We ran PBE on Cu2HgI4 [P-42m] and found that its calculated bandgap energy is 0.28 eV. Experimentally, Cu2HgI4 (I-42m) has a band gap of 1.96 eV (film, optical measurement).
We ran HSE06 on the (010) facet of monoclinic Mg4Se3Te [Cm] (10.7 Å film) and found that its calculated bandgap energy is 3.35 eV.
We ran PBE on the (001) facet of tetragonal FeF2 [P4_2/mnm] (7.1 Å film) (remark: not the ground state) and found that its total magnetic moment per atom is 1.33 Bohr magnetons per atom.
When triclinic Ge3Si2 [P1] is calculated with PBEsol, the lattice parameter a is 3.944 Å, the length of lattice vector b is 5.579 Å and the lattice parameter c is 10.44 Å.
We ran HSE06@PBE on the (11-20) facet of rhombohedral NbTaLi2O6 [R-3] (7.7 Å film) and found that its calculated minimum direct band gap is 4.747 eV.
We ran PBEsol on the (11-20) facet of hexagonal AlB2 [P6/mmm] (12.0 Å film) and found that its work function φ is 4.77 eV.
When the (110) facet of tetragonal Pb5SeTe4 [I4/mmm] (12.8 Å film) is calculated with PBE (remark: doubtful: it includes the strain energy of another functional's geometry), the specific surface energy is 0.09 J m⁻².
We ran PBE on the (100) surface of NaGeNO [Pca21] (14.0 Å film) and found that its CBM depth below vacuum is 3.22 eV.
We ran SevenNet-l3i5 (machine-learned potential) on the neutral Pb_Se defect (site 2 of 3) in triclinic Pb2SeTe [P1] (24-atom cell, from the pure elements) and found that its E_f is 2.07 eV.
We ran PBE on the Sb_Si defect in tetragonal Si2GeSn [P-4m2] (1 in 16) (remark: doubtful) and found that its ΔE_sub is 0.48 eV.
We ran PBEsol on tetragonal Zr2PbBaO6 [P4/mmm] and found that its average volume per atom is 14.4 A^3/atom.
When the neutral O_i defect in 1T-PdTe2 (27-atom cell) is calculated with PBEsol, the largest atomic shift in the host crystal is 0.392 Å.
We ran r²SCAN on the neutral V_Ge defect (next to 6 Ni and 2 Si) in monoclinic Ni7PdGe4Si4 [Pm] (32-atom cell) and found that its average outward relaxation of the first-neighbor shell around the defect is 0.009 Å and its largest atomic shift in the host crystal is 0.126 Å.
When the (11-20) facet of trigonal Al2GaAs2P [P3m1] (4.0 Å film) is calculated with r²SCAN, the ionization potential is 5.89 eV.
When tetragonal Ca2Cs5As3 [I4/mmm] is calculated with PET-MAD-S 1.6+D3(BJ) (machine-learned potential), the elastic stiffness constant C44 is 10.70 GPa, the highest zone-center phonon frequency of the computed cell is 187.5 cm⁻¹, the VRH Poisson's ratio is 0.248, the longitudinal acoustic velocity (polycrystalline average) is 3.079 km s⁻¹, the polycrystalline transverse sound velocity is 1.782 km s⁻¹ and the Debye temperature from elastic constants is 174.7 K.
When the Ge_Ga defect (site 2 of 3) in orthorhombic Ga8CuY2 [Cmmm] (1 in 24) is calculated with r²SCAN, the N(E) within ~0.4 eV of EF is 0.333 states/eV per atom.